DFT results

When CuZnP4O12 (C2/c) is calculated with r²SCAN+U, the maximum on-site magnetic moment is 0.80 μB, the volume magnetization μ0M is 0.00 T and the energy by which FM order is favored over the best competing order is -6 meV per magnetic atom.
We ran r²SCAN on Mn2GaGe (P4/mmm) and found that its maximum on-site magnetic moment is 3.71 μB, its volume magnetization μ0M is 0.00 T, its magnitude of the spin polarisation P at the Fermi energy is 0.00 % and its energy by which FM order is favored over the best competing order is -133 meV per magnetic atom.
When perovskite Mn2FeSbO6 is calculated with r²SCAN, the maximum on-site magnetic moment is 4.10 μB, the volume magnetization μ0M is 0.54 T and the energy by which FM order is favored over the best competing order is -78 meV per magnetic atom. As measured, Mn2FeSbO6 (ilmenite-type, Fe/Sb disordered, R-3) has a saturation moment per atom of 0.435 μB (ceramic, 10 K, SQUID magnetometry).
We ran r²SCAN on C15b CaMgNi4 and found that its maximum on-site magnetic moment is 0.39 μB, its volume magnetization μ0M is 0.19 T, its magnitude of the spin polarisation P at the Fermi energy is 46 % and its energy by which FM order is favored over the best competing order is 9 meV per magnetic atom.
We ran HSE06 on K2CoPt2S4 (Fmmm) (remark: the magnetic order is undecided) and found that its maximum on-site magnetic moment is 1.06 μB, its volume magnetization μ0M is 0.00 T and its energy by which FM order is favored over the best competing order is -1 meV per magnetic atom.
When LiTiVO4 (Imma) is calculated with r²SCAN+U, the maximum on-site magnetic moment is 1.49 μB, the volume magnetization μ0M is 0.00 T and the energy by which FM order is favored over the best competing order is -8 meV per magnetic atom.
When LiFeP (P4/nmm) is calculated with r²SCAN, the maximum on-site magnetic moment is 2.39 μB, the volume magnetization μ0M is 0.00 T, the magnitude of the spin polarisation P at the Fermi energy is 0.00 % and the energy by which FM order is favored over the best competing order is -166 meV per magnetic atom.
When Cr2Ir2C (R-3m) is calculated with r²SCAN, the maximum on-site magnetic moment is 0.85 μB, the volume magnetization μ0M is 0.00 T, the magnitude of the spin polarisation P at the Fermi energy is 0.00 % and the energy by which FM order is favored over the best competing order is -17 meV per magnetic atom.
When Co2(PO4)(OH) (Pnnm) is calculated with r²SCAN+U+rVV10, the maximum on-site magnetic moment is 2.60 μB, the volume magnetization μ0M is 0.00 T and the energy by which FM order is favored over the best competing order is -15 meV per magnetic atom.
When hexagonal Rb2MnF6 is calculated with r²SCAN+U (remark: the magnetic order is undecided), the maximum on-site magnetic moment is 2.50 μB, the volume magnetization μ0M is 0.24 T and the energy by which FM order is favored over the best competing order is 0.0 meV per magnetic atom.
When PrMn4Al8 (I4/mmm) is calculated with r²SCAN (remark: 4f moments left out), the maximum on-site magnetic moment is 2.89 μB, the volume magnetization μ0M is 0.00 T, the magnitude of the spin polarisation P at the Fermi energy is 0.00 % and the energy by which FM order is favored over the best competing order is -5 meV per magnetic atom.
When LiY12Co6 (Im-3) is calculated with r²SCAN (remark: the magnetic order is undecided), the maximum on-site magnetic moment is 0.90 μB, the volume magnetization μ0M is 0.00 T, the magnitude of the spin polarisation P at the Fermi energy is 23 % and the energy by which FM order is favored over the best competing order is 4 meV per magnetic atom.